DFT results

We ran DFT (r2SCAN) on Pd₃Ge₂ (P3̄m1, #164) and found that its near-Fermi-level density of states (DOS, window half-width ≈ 0.2 eV) is 0.540 states/eV per atom, its direction-averaged Drude plasma frequency is 6.357 eV, its in-plane Drude plasma frequency is 6.437 eV, its free-carrier plasma energy in the c direction is 6.193 eV, its bulk resistivity × MFP, directional mean is 8.671 10⁻¹⁶ Ω m² and its ab-plane ρ × λ is 8.472 10⁻¹⁶ Ω m².

We ran HSE06+D3 on O1-NiO₂ (under +4.5% shear between [112̄0] and [0001]) and found that its calculated band-gap energy is 2.64 eV.

Measurements on MgGeO3 (Pbca) find an optical gap of 5.68 eV (polycrystal, 295 K, diffuse reflectance). We ran LDA (VWN) on ilmenite-type MgGeO₃ and found that its calculated minimum vertical band gap is 4.255 eV.

We ran DFT (r2SCAN) on Ni₄Pt (I4/m, #87) (uniaxial [110] strain of -1.5%) and found that its magnetic moment per atom is 0.70 Bohr magnetons per atom.